With WC, we obtain for hexagonal AlTa<sub>3</sub>C<sub>2</sub> (P6<sub>3</sub>/mmc) ((0001) in-plane biaxial strain of +1%) a DOS near E<sub>F</sub> (about ±0.4 eV) of 0.235 states/eV per atom. With PET-OMat-S (machine-learned potential), we obtain for monoclinic AlGa<sub>4</sub>InSb<sub>6</sub> (Cm) ((001) in-plane biaxial strain of +1.5%) a volume of 32 Å^3/atom. Calculations on ZnGa2SiO6 (I4/m) with PBE0@PBE yield a computed band gap of 2.9 eV. When unstrained GaPtMn (P63/mmc) is measured, a = 4.331, c = 5.574 Å (300 K, neutron powder diffraction). With DFT-LDA, we obtain for hexagonal GaPtMn (P6<sub>3</sub>/mmc) ((0001) in-plane biaxial strain of -0.8%) an a-axis lattice constant of 4.226 angstrom, a c-axis lattice parameter of 5.287 angstrom, a ρ<sub>calc</sub> of 12.99 g/cm^3, a ⟨d<sub>NN</sub>⟩ of 2.507 angstrom, a minimum first-shell distance around Mn of 2.643 angstrom and a maximum first-shell Mn–neighbour separation r<sub>max</sub> of 2.775 angstrom. Calculations on MoCuCo2 (P4/mmm) with r2SCAN meta-GGA (remark: doubtful: it includes the strain energy of another functional's geometry) yield a ΔE<sub>f</sub> of 0.3 eV atom⁻¹. With DFT (PBE), we obtain for orthorhombic Al<sub>2</sub>Ti (Cmmm) (uniaxial strain ∥ [010]: +2%) a DOS near E<sub>F</sub> (about ±0.2 eV) of 0.449 states/eV per atom, a strain energy per atom of 3.393 meV per atom and a uniaxial stress (+ tensile, − compressive) of 3.532 GPa. With DFT (PBEsol), we obtain for monoclinic LaAu<sub>3</sub>SiAl (P2/m) a DOS near E<sub>F</sub> (about ±0.2 eV) of 0.369 states/eV per atom. Calculations on trigonal VTa<sub>5</sub>C<sub>4</sub> (P-3m1) with PBE+SOC yield a DOS near E<sub>F</sub> (about ±0.2 eV) of 0.616 states/eV per atom. With Stillinger-Weber (force field), we obtain for rhombohedral ordered Cd<sub>0.2</sub>Zn<sub>0.8</sub>S (R3m) ((10-10) in-plane biaxial strain of +1.2%) a strain energy per atom of 2.293 meV per atom and a mean biaxial stress (tension positive) of 1.448 GPa. Calculations on ScGa2N3 (Imm2) with MACE-MPA-0+D3(BJ) (machine-learned potential) yield a VRH shear modulus G of 64.78 GPa, a Young's modulus E in the Hill approximation of 170.9 GPa, a ν<sub>H</sub> of 0.319, a longitudinal wave velocity of the polycrystalline aggregate of 6.914 km s⁻¹, a polycrystalline transverse sound velocity of 3.562 km s⁻¹ and a Debye temperature from elastic wave velocities of 514.8 K. Calculations on monoclinic Al<sub>5</sub>ScN<sub>6</sub> (C2/m) (uniaxial strain ∥ [010]: -2%) with DFT (PBEsol) yield a volume of 9 Å^3/atom. Measurements on Bi2WO6 (Pca21) find a density of 9.5 g/cm³. With DFT (PBEsol), we obtain for Bi2WO6 (Cmce) an a-axis lattice constant of 5.369 angstrom, a cell length b of 16.66 angstrom, a c-axis lattice parameter of 5.396 angstrom, a ρ<sub>calc</sub> of 9.605 g/cm^3, a ⟨d<sub>NN</sub>⟩ of 2.053 angstrom and a minimum first-shell distance around O of 1.891 angstrom. Calculations on Fe2CoPd (P4/mmm) (-4.5% biaxial strain in the (001) plane) with PET-OMat-S (machine-learned potential) yield a lowest optical phonon frequency at Γ (imaginary shown as negative) of 108.5 cm^-1. Calculations on monoclinic CuGeO<sub>2</sub> (Cm) with rev-vdW-DF2 yield a ΔE<sub>f</sub> of -0.9 eV atom⁻¹. With DFT (PBE), we obtain for rhombohedral ordered Ga<sub>0.2</sub>Al<sub>0.8</sub>P (R3m) ((0001) in-plane biaxial strain of +2%) a computed band gap of 1.5 eV. Calculations on cubic Ni<sub>2</sub>Na (Fd-3m) with PET-OMat-S (machine-learned potential) yield a ΔE<sub>f</sub> of 0.2 eV atom⁻¹. Calculations on cubic Pd<sub>2</sub>AuGe (Fm-3m) with DFT (PBE) yield a DOS near E<sub>F</sub> (about ±0.2 eV) of 0.603 states/eV per atom and an average v<sub>F</sub> of 5.793 10⁵ m/s. Calculations on γ-MoC (uniaxial strain ∥ [0001]: +1%) with MACE-MPA-0 (machine-learned potential) yield a strain energy per atom of 1.868 meV per atom and a uniaxial stress (+ tensile, − compressive) of 5.857 GPa. With PET-OMAD-S (machine-learned potential), we obtain for tetragonal SnTiSr<sub>2</sub>O<sub>6</sub> (P4/mmm) (at 6 gigapascals) a volume of 12 Å^3/atom. Calculations on tetragonal GaMg<sub>4</sub>Ni<sub>5</sub> (P4/m) with DFT-LDA yield a DOS near E<sub>F</sub> (about ±0.2 eV) of 0.596 states/eV per atom. As measured, GaSb (F-43m) has a formation enthalpy of -41.9 kJ/mol. With RPBE, we obtain for GaSb a ΔE<sub>f</sub> of -0.2 eV atom⁻¹. With DFT (PBEsol), we obtain for monoclinic Ni<sub>7</sub>PtGe<sub>7</sub>Si (Cm) a ΔE<sub>f</sub> of -0.4 eV atom⁻¹. With DFT (PBEsol), we obtain for rhombohedral Al<sub>7</sub>Te<sub>10</sub> (R32) a hole eff. mass (directional harmonic avg.) of 2.551 m0. Calculations on monoclinic TiZrHf<sub>2</sub>N<sub>4</sub> (Cm) with DFT (PBE) yield a DOS near E<sub>F</sub> (about ±0.2 eV) of 0.381 states/eV per atom. Calculations on Al (uniaxial strain ∥ [111]: -2%) with revPBE yield a DOS near E<sub>F</sub> (about ±0.2 eV) of 0.382 states/eV per atom and an average v<sub>F</sub> of 14.87 10⁵ m/s. Calculations on trigonal InSc<sub>2</sub>N<sub>3</sub> (P-3m1) ((10-10) in-plane biaxial strain of -2%) with r2SCAN meta-GGA yield a computed smallest valence-to-conduction band gap at the same k-point of 1.786 eV. As measured, Pd3Fe (Pm-3m) has a C11 of 206 GPa (L12 ordered (Cu3Au type), 80 K). Calculations on L12 Pd<sub>3</sub>Fe with DFT (PBEsol) yield a DOS near E<sub>F</sub> (about ±0.2 eV) of 0.945 states/eV per atom, an average v<sub>F</sub> of 2.936 10⁵ m/s, a spin polarisation in the vicinity of the Fermi level of -47.71 %, a VRH shear modulus G of 78.07 GPa, a Young's modulus E in the Hill approximation of 207.2 GPa and a single-crystal elastic constant C11 of 263.4 GPa. With vdW-DF-cx, we obtain for rhombohedral NbTaLi<sub>2</sub>O<sub>6</sub> (R3) ((11-20) in-plane biaxial strain of -2.25%) (remark: doubtful) a hole eff. mass (directional harmonic avg.) of 2.124 m0. Calculations on monoclinic Ni<sub>2</sub>Ti<sub>2</sub>GeSi<sub>3</sub> (Pm) with WC yield a DOS near E<sub>F</sub> (about ±0.2 eV) of 0.625 states/eV per atom. Measurements on ScNi (Pm-3m) find a volume of 15.94 Å³/atom (diffraction). Calculations on cubic ScNi (Pm-3m) with DFT-LDA yield a volume of 15 Å^3/atom. Calculations on cubic ordered Sn<sub>0.125</sub>Si<sub>0.375</sub>Ge<sub>0.5</sub> (P-43m) (-2.25% biaxial strain in (111), no Poisson relaxation) with GFN1-xTB (tight binding) yield a strain energy per atom of 14.12 meV per atom and a mean biaxial stress (tension positive) of -4.317 GPa. Calculations on monoclinic NiPtRu<sub>2</sub>Ge<sub>4</sub> (Pm) with DFT (PBE) yield an a-axis lattice constant of 5.702 angstrom, a cell length b of 3.259 angstrom, a c-axis lattice parameter of 6.512 angstrom, a ρ<sub>calc</sub> of 10.24 g/cm^3, a ⟨d<sub>NN</sub>⟩ of 2.451 angstrom and an interaxial angle β in the conventional cell of 90.29 deg.